crystal; symmetry; system; theory; remark; result; measured
Zn2Cu15La2; R-3m, No. 166; -; r²SCAN; -; formation energy -0.10 eV/atom; -
Hg2AgBSe4; I-4, No. 82; -; r²SCAN; -; "density 7.19 g/cm³; energy above competing phases 44 meV/atom; cohesive energy 2.68 eV/atom"; -
lammerite (Cu3(AsO4)2); P21/c; -; r²SCAN; -; volume 11.4 Å³/atom; volume 11.37 Å³/atom (diffraction)
InPt8Ac3; R3m, No. 160; -; r²SCAN; -; "shear modulus 36 GPa; Young's modulus 98 GPa"; -
Al4Ti8CN3(10-10) surface; P-3m1, No. 164; -; r²SCAN; -; work function 4.00 eV; -
InAsSe; Cmcm, No. 63; -; r²SCAN+rVV10; -; volume 28.9 Å³/atom; -
chalcopyrite AgGaSe2; I-42d; temperature: 300, doping: 20; r²SCAN with spin-orbit coupling; -; "peak power factor with electrons at 300 K for 10 fs 1.2 μW/(cm K²); peak power factor with electrons at 300 K for 10 fs along the best axis 1.3 μW/(cm K²); conductivity mass with 10²⁰ holes per cm³ at 300 K 0.75 mₑ; peak power factor with holes at 300 K for 10 fs 8.3 μW/(cm K²); peak power factor with holes at 300 K for 10 fs along the best axis 9.7 μW/(cm K²)"; -
WMoO6; Amm2; (010) surface; r²SCAN; -; surface energy 0.63 J/m2; -
LaPdSb2; P4/nmm; (112) surface; r²SCAN; -; surface energy 0.81 J/m2; -
brookite titanium dioxide; -; -; HSE06; -; "electronic permittivity 5.61; lowest optical vibration at Γ 123 cm⁻¹; highest vibration at Γ, with the longitudinal shift 893 cm⁻¹"; TiO2 (rutile, P42/mnm): electronic permittivity 7.3 (square of refractive index)
AgBaSeF(101) surface; P4/nmm, No. 129; -; r²SCAN; -; surface energy 0.57 J/m2; -
elpasolite GdNaCs2Br6; -; -; r²SCAN+U, at the ground state's structure; -; estimated depth of Ce³⁺'s 5d level below the conduction band 0.78 eV; -
Rh2DyP2; P4/nmm, No. 129; -; r²SCAN; 4f moments left out; net magnetic moment 0.00 μB/atom; -
yttrium indium oxide (YInO3); P63cm, No. 185; -; r²SCAN; -; bulk modulus 158 GPa; -
ZrCs2As2O8; Pnma, No. 62; -; HSE06; -; theoretical band gap 5.65 eV; -
GaSr3Ge3(001) surface; Imm2, No. 44; -; r²SCAN; -; adsorption energy of whole H2O in r2SCAN -0.80 eV; -